Calculated properties

We ran DFT-r2SCAN on 2H-aluminum nitride (at a pressure of 3 GPa) and found that its atomic volume is 10 Å³/atom. Measurements on AlN (P63mc) at ambient pressure find a volume of 10.43 Å³/atom (diffraction).
We ran SevenNet-l3i5 (machine-learned potential) on InGaPAs [#156] and found that its atomic volume is 25 Å³/atom.